Simulation summary

| Compound | Space group | Case | observed | Functional | Mean atomic volume [Å3/atom] |
|---|---|---|---|---|---|
| Ni$_{2}$Cu$_{2}$InSb | P$\bar{6}$m2 | - | - | SOGGA | 14.0 |
| IrCoIn$_{2}$ | P4/mmm | - | - | DFT-r2SCAN | 16.1 |
| TiNb$_{3}$S$_{4}$Se$_{4}$ | P3m1 | - | - | HSE06+D3(BJ) | 19.6 |
| Ni$_{4}$Cu$_{5}$Sn$_{3}$ | P3m1 | - | - | DFT-r2SCAN | 13.3 |
| Cd$_{2}$Mg$_{6}$S$_{5}$Te$_{3}$ | P3m1 | biaxially strained by +0.5% in the (0001) plane | - | DFT-r2SCAN | 27.2 |
| BaZrO3 | I4/mcm | - | BaZrO3 (Pm-3m): volume = 14.73 Å³/atom (diffraction) | DFT-HSE06 | 14.7 |
| ordered Hf$_{0.25}$Ti$_{0.75}$Se$_{2}$ | C2/m | under 1.5 GPa | - | DFT-r2SCAN | 22.2 |
| LaYScAlO$_{6}$ | R3 | uniaxially strained by -0.5% along [11$\bar{2}$0] | - | r²SCAN+rVV10 | 12.3 |
| MnRu$_{2}$Sb | Fm$\bar{3}$m | - | - | DFT-r2SCAN | 14.9 |
| La4Ni6Au2SiGe7 | I-42m | -1% biaxial strain in the (001) plane | - | DFT-PBEsol | 17.2 |
| Ge3C2 | I-4m2 | at 2 GPa | - | r²SCAN+rVV10 | 14.1 |
| Ta7Mo | I4/mmm | +0.5% biaxial strain in the (001) plane | - | DFT-r2SCAN | 17.8 |
| Ag$_{5}$Cu$_{3}$ | I4mm | uniaxially strained by -2% along [100] | - | DFT-PBEsol | 14.7 |
| FeSi2 | Fm-3m | +0.5% biaxial strain in the (111) plane | unstrained FeSi2 (P4/mmm): volume = 12.88 Å³/atom (diffraction) | MS-B86bl | 12.9 |
| Pd$_{2}$CoSn$_{4}$ | C2/m | biaxially strained by -3% in the (001) plane | - | PET-MAD-S 1.6 (machine-learned potential) | 19.3 |
| Ni$_{2}$VTaO$_{6}$ | R3 | - | - | DFT-r2SCAN | 10.3 |